Within DFT-PBE, vacancy-ordered double perovskite Rb2MnCl6 (space group Fm-3m) is found to have a volume per atom of 29.0 Å³ per atom. As measured, Rb2MnCl6 (Fm-3m) has a volume of 26.45 Å³/atom (diffraction).
FeZrF6 (space group P-1) was studied in r2SCAN+U, where its volume per atom equals 15.4 Å³ per atom.